First-principles data

Within r2SCAN+rVV10, a sheet of ordered SnSe0.5Te0.5 (remark: doubtful) is found to have a computed band gap Eg of 0.80 eV.

YNi2B2C [I4/mmm] (-2% biaxial strain in the (001) plane) was studied in PBEsol, where its computed band gap Eg equals 0.00 eV. Experimentally, unstrained YNi2B2C (I4/mmm) has a band gap of 0 eV (a metal, no gap).